Calculated properties

Q: What does HSE06 give for ordered CsLaTe0.5Se1.5 (#156) (+1% equibiaxial strain in (11-20))?
A: The lattice parameter along the a axis is 4.563 angstrom, the unit-cell parameter c is 17.18 angstrom, the mass density is 4.910 g/cm^3, the ⟨d_NN⟩ is 3.232 angstrom, the minimum first-shell distance around Te is 3.223 angstrom and the maximum first-shell Te–neighbour separation r_max is 3.234 angstrom.

Task: estimate the r²SCAN result for PtZn2Ge (#194).
Answer: lattice parameter along the a axis 4.295 angstrom, unit-cell parameter c 7.966 angstrom, mass density 10.40 g/cm^3, ⟨d_NN⟩ 2.545 angstrom, minimum first-shell distance around Zn 2.611 angstrom and maximum first-shell Zn–neighbour separation r_max 2.834 angstrom

Task: estimate the HSE06 result for Cu2HgSiSeS2Te (#8) (uniaxial strain ∥ [001]: +1%).
Answer: lattice parameter along the a axis 8.171 angstrom, cell parameter along the b axis 8.028 angstrom, unit-cell parameter c 6.822 angstrom, mass density 5.767 g/cm^3, ⟨d_NN⟩ 2.320 angstrom and minimum first-shell distance around S 2.149 angstrom

Q: What does GGA-PBEsol give for ZrO2 (#62)?
A: The lattice parameter along the a axis is 6.491 angstrom, the cell parameter along the b axis is 4.006 angstrom, the unit-cell parameter c is 9.678 angstrom, the mass density is 3.252 g/cm^3, the ⟨d_NN⟩ is 1.992 angstrom and the minimum first-shell distance around O is 1.949 angstrom.
Experimentally, ZrO2 (α, P21/c) has a density of 5.68 g/cm³.

Task: estimate the r²SCAN result for Hg2PoTe (P4/mmm) (+2% uniaxial strain along [110]).
Answer: lattice parameter along the a axis 4.403 angstrom, unit-cell parameter c 6.127 angstrom, mass density 10.32 g/cm^3, ⟨d_NN⟩ 3.063 angstrom, minimum first-shell distance around Po 3.063 angstrom and maximum first-shell Po–neighbour separation r_max 3.153 angstrom

Task: estimate the r²SCAN result for Ta2Nb4As3Bi3 (Cm) (-1.5% biaxial strain in the (100) plane).
Answer: lattice parameter along the a axis 13.07 angstrom, cell parameter along the b axis 3.554 angstrom, unit-cell parameter c 10.73 angstrom, mass density 10.98 g/cm^3, ⟨d_NN⟩ 2.669 angstrom and minimum first-shell distance around Nb 2.599 angstrom

Task: estimate the r²SCAN result for LuIrAl (#189).
Answer: lattice parameter along the a axis 6.926 angstrom, unit-cell parameter c 3.950 angstrom, mass density 11.97 g/cm^3, ⟨d_NN⟩ 2.701 angstrom, minimum first-shell distance around Ir 2.598 angstrom and maximum first-shell Ir–neighbour separation r_max 2.875 angstrom

Task: estimate the HSE06+D3 result for C6H8O5 (#13) (under 3 GPa).
Answer: lattice parameter along the a axis 13.00 angstrom, cell parameter along the b axis 3.355 angstrom, unit-cell parameter c 16.43 angstrom, mass density 1.899 g/cm^3, ⟨d_NN⟩ 1.088 angstrom and minimum first-shell distance around C 1.078 angstrom
As measured, C6H8O5 (P2/c) has a = 13.487 Å (single crystal, 203 K, single-crystal X-ray diffraction, on the paper's own axes).

Q: What does r²SCAN give for Ag2CuAlSe4 (#82)?
A: The lattice parameter along the a axis is 5.829 angstrom, the unit-cell parameter c is 11.18 angstrom, the mass density is 5.441 g/cm^3 and the ⟨d_NN⟩ is 2.438 angstrom.

Q: What does HSE06+D3 give for In4Ga2Te3Se3 (#156) (-1.2% equibiaxial strain in (0001))?
A: The lattice parameter along the a axis is 4.044 angstrom, the unit-cell parameter c is 26.19 angstrom, the mass density is 5.455 g/cm^3, the ⟨d_NN⟩ is 2.648 angstrom, the minimum first-shell distance around In is 2.610 angstrom and the maximum first-shell In–neighbour separation r_max is 2.789 angstrom.

Q: What does GGA-PBEsol give for Nb6Mn7 (R-3m)?
A: The lattice parameter along the a axis is 4.812 angstrom, the unit-cell parameter c is 26.58 angstrom, the mass density is 8.803 g/cm^3 and the ⟨d_NN⟩ is 2.526 angstrom.

Q: What does r²SCAN give for Cu12Ga3Ge (#42) (+0.5% equibiaxial strain in (100))?
A: The lattice parameter along the a axis is 8.340 angstrom, the cell parameter along the b axis is 10.41 angstrom, the unit-cell parameter c is 9.058 angstrom, the mass density is 8.818 g/cm^3, the ⟨d_NN⟩ is 2.562 angstrom and the minimum first-shell distance around Ga is 2.560 angstrom.

Q: What does GGA-PBEsol give for Cr4PdAlS8 (#216) (all spins aligned parallel)?
A: The lattice parameter along the a axis is 9.852 angstrom, the mass density is 4.153 g/cm^3 and the ⟨d_NN⟩ is 2.305 angstrom.

Q: What does r2SCAN+D3(BJ) give for C10H10Cl2CdN6O2 (#2)?
A: The lattice parameter along the a axis is 3.701 angstrom, the cell parameter along the b axis is 6.450 angstrom, the unit-cell parameter c is 14.16 angstrom, the mass density is 2.169 g/cm^3, the ⟨d_NN⟩ is 1.277 angstrom and the minimum first-shell distance around Cd is 2.421 angstrom.

Q: What does r²SCAN give for InGa6As6Sb (R3m)?
A: The lattice parameter along the a axis is 4.100 angstrom, the unit-cell parameter c is 70.45 angstrom, the mass density is 5.365 g/cm^3, the ⟨d_NN⟩ is 2.476 angstrom, the minimum first-shell distance around As is 2.445 angstrom and the maximum first-shell As–neighbour separation r_max is 2.642 angstrom.

Task: estimate the r2SCAN+rVV10 result for CdSnO2 (Pmn21).
Answer: lattice parameter along the a axis 3.265 angstrom, cell parameter along the b axis 11.29 angstrom, unit-cell parameter c 3.352 angstrom, mass density 7.070 g/cm^3, ⟨d_NN⟩ 2.247 angstrom and minimum first-shell distance around Sn 2.160 angstrom

Q: What does r²SCAN give for IrRhNi2Al4 (#166)?
A: The lattice parameter along the a axis is 4.156 angstrom, the unit-cell parameter c is 20.36 angstrom, the mass density is 8.513 g/cm^3 and the ⟨d_NN⟩ is 2.541 angstrom.

Task: estimate the GGA-PBEsol result for Sr2MgSO6 (Fm-3m).
Answer: lattice parameter along the a axis 7.512 angstrom, mass density 5.134 g/cm^3 and ⟨d_NN⟩ 1.922 angstrom

Q: What does r2SCAN+D3(BJ) give for C3H6N6O5 (P21/c) (at 3 GPa)?
A: The lattice parameter along the a axis is 9.753 angstrom, the cell parameter along the b axis is 7.258 angstrom, the unit-cell parameter c is 9.878 angstrom, the mass density is 2.019 g/cm^3, the ⟨d_NN⟩ is 1.177 angstrom and the minimum first-shell distance around N is 1.009 angstrom.
In the lab, C3H6N6O5 (P21/c) shows a = 10.165, b = 7.812, c = 9.959 Å (173 K, X-ray diffraction, on the paper's own axes).

Task: estimate the HSE06+D3 result for ScSiSe3 (R-3) (+4.5% biaxial strain in the (0001) plane).
Answer: lattice parameter along the a axis 6.764 angstrom, unit-cell parameter c 20.05 angstrom, mass density 3.887 g/cm^3, ⟨d_NN⟩ 2.391 angstrom, minimum first-shell distance around Se 2.309 angstrom and maximum first-shell Se–neighbour separation r_max 2.309 angstrom

Task: estimate the GGA-PBEsol result for Ti3TaRu3Co (P4mm).
Answer: lattice parameter along the a axis 3.045 angstrom, unit-cell parameter c 12.18 angstrom, mass density 10.10 g/cm^3 and ⟨d_NN⟩ 2.622 angstrom

Task: estimate the r²SCAN result for CrRuIrGa (#160) (uniaxial strain ∥ [1-100]: +1%).
Answer: lattice parameter along the a axis 4.269 angstrom, unit-cell parameter c 10.35 angstrom, mass density 12.74 g/cm^3, ⟨d_NN⟩ 2.587 angstrom, minimum first-shell distance around Ru 2.587 angstrom and maximum first-shell Ru–neighbour separation r_max 2.619 angstrom

Q: What does GGA-PBEsol give for Hg2PbBi5 (#8) (+2.4% equibiaxial strain in (010))?
A: The lattice parameter along the a axis is 9.945 angstrom, the cell parameter along the b axis is 8.596 angstrom, the unit-cell parameter c is 7.072 angstrom, the mass density is 11.59 g/cm^3, the ⟨d_NN⟩ is 3.125 angstrom and the minimum first-shell distance around Hg is 3.053 angstrom.

Q: What does r²SCAN give for Hf3Nb3Pt2 (Pmm2) (-4.5% uniaxial strain along [010])?
A: The lattice parameter along the a axis is 5.270 angstrom, the cell parameter along the b axis is 5.091 angstrom, the unit-cell parameter c is 5.310 angstrom, the mass density is 14.04 g/cm^3, the ⟨d_NN⟩ is 2.665 angstrom and the minimum first-shell distance around Nb is 2.625 angstrom.